First-principles data

Q: What does WC give for antifluorite Li2Te (space group Fm-3m)?
A: The volume is 23.0 Å³ per atom.
Experiment gives it a volume of 22.93 Å³/atom (diffraction).

Q: What does PBEsol give for LiTlO2 (space group I4_1/amd)?
A: The volume is 11.9 Å³ per atom.

Task: estimate the AM05 result for TiNbCAs (space group P4/mmm).
Answer: volume 13.8 Å³ per atom

Q: What does PBEsol give for ZrOs (space group Pm-3m)?
A: The volume is 17.1 Å³ per atom.
As measured, it has a volume of 17.37 Å³/atom (diffraction).

Task: estimate the EAM (force field) result for NiPtCu2 (space group I4/mmm).
Answer: volume 11.7 Å³ per atom

Task: estimate the r2SCAN result for fcc La (space group Fm-3m).
Answer: volume 36.9 Å³ per atom
When La (Fm-3m) is measured, the volume is 37.03 Å³/atom (diffraction).

Task: estimate the PET-OMAD-S (machine-learned potential) result for NaCl-type YSe.
Answer: volume 23.0 Å³ per atom
In the lab, YSe (Fm-3m) shows a volume of 23.76 Å³/atom (diffraction).

Q: What does PW91 give for zinc-blende ZnS (space group F-43m)?
A: The volume is 20.0 Å³ per atom.
Experiment gives it a volume of 19.78 Å³/atom (diffraction).

Q: What does PBE give for PdPt3 (space group Pm-3m)?
A: The volume is 15.6 Å³ per atom.

Q: What does PBEsol give for L10 AuCu (space group P4/mmm) (+1% biaxial strain in the (001) plane)?
A: The volume is 14.3 Å³ per atom.
In the lab, unstrained AuCu (P4/mmm) shows a volume of 14.39 Å³/atom (diffraction).

Q: What does PBEsol give for K3BrO (space group Pm-3m)?
A: The volume is 27.7 Å³ per atom.

Task: estimate the r2SCAN result for VSb2 (space group I4/mcm).
Answer: volume 20.0 Å³ per atom
When it is measured, the volume is 20.18 Å³/atom (293 K, diffraction).

Task: estimate the GFN1-xTB (tight binding) result for Ti3NbN4 (space group P4/mmm).
Answer: volume 8.5 Å³ per atom

Task: estimate the PBE result for Ag2InAu (space group P4/mmm).
Answer: volume 19.0 Å³ per atom

Task: estimate the PBE result for MgZnTe2 (space group P-4m2).
Answer: volume 31.8 Å³ per atom

Q: What does PBEsol give for K4IF3 (space group Pm-3m)?
A: The volume is 28.1 Å³ per atom.

Q: What does PBEsol give for BeCl2 (space group P3_121)?
A: The volume is 20.5 Å³ per atom.
As measured, BeCl2 (Ibam) has a volume of 22.58 Å³/atom (diffraction).

Task: estimate the MACE-MPA-0 (machine-learned potential) result for Be (space group P63/mmc).
Answer: volume 7.8 Å³ per atom
In the lab, it shows a volume of 8.11 Å³/atom (diffraction).

Task: estimate the PET-MAD-S 1.6+D3(BJ) (machine-learned potential) result for CdCl2 (space group R-3m).
Answer: volume 24.7 Å³ per atom
As measured, it has a volume of 24.94 Å³/atom (diffraction).

Task: estimate the PET-OMat-S (machine-learned potential) result for ScAlN2 (space group P3m1).
Answer: volume 12.6 Å³ per atom

Task: estimate the PBEsol result for GaBAs2 (space group P-4m2) (+1.2% (001) biaxial strain).
Answer: volume 18.1 Å³ per atom

Task: estimate the EAM (force field) result for FeSi-type PdAl.
Answer: volume 16.1 Å³ per atom

Task: estimate the PBEsol result for Ta (space group Im-3m) (at 4 GPa).
Answer: volume 17.4 Å³ per atom
In the lab, Ta (Im-3m) at ambient pressure shows a volume of 18.01 Å³/atom (diffraction).

Task: estimate the r2SCAN result for NaTl-type LiGa.
Answer: volume 14.7 Å³ per atom
In the lab, it shows a volume of 14.54 Å³/atom (diffraction).

Task: estimate the PBEsol result for A7 Sb (under 2 GPa).
Answer: volume 28.6 Å³ per atom
Experiment gives Sb (R-3m) at ambient pressure a volume of 30.14 Å³/atom (diffraction).

Q: What does r2SCAN give for InGaNAs (space group P3m1)?
A: The volume is 19.1 Å³ per atom.

Task: estimate the LDA result for AgCuAl3 (space group P3m1).
Answer: volume 15.6 Å³ per atom

Q: What does PBEsol give for KNaTe (space group P4/nmm)?
A: The volume is 34.2 Å³ per atom.
In the lab, KNaTe (Pnma) shows a volume of 33.78 Å³/atom (diffraction).

Q: What does PBEsol+SOC give for NaCl-type InTe?
A: The volume is 29.3 Å³ per atom.
Experimentally, it has a volume of 29.22 Å³/atom (diffraction).

Q: What does r2SCAN give for hcp Cd?
A: The volume is 22.0 Å³ per atom.
Experimentally, it has a volume of 21.59 Å³/atom (diffraction).

Task: estimate the PBEsol result for cubic SrF2 (space group Fm-3m) (at 3 GPa).
Answer: volume 15.3 Å³ per atom
In the lab, SrF2 (Fm-3m) at ambient pressure shows a volume of 15.54 Å³/atom (diffraction).

Task: estimate the SevenNet-0 (machine-learned potential) result for Cs2HfI6 (space group Fm-3m).
Answer: volume 47.9 Å³ per atom
When it is measured, the volume is 43.46 Å³/atom (diffraction).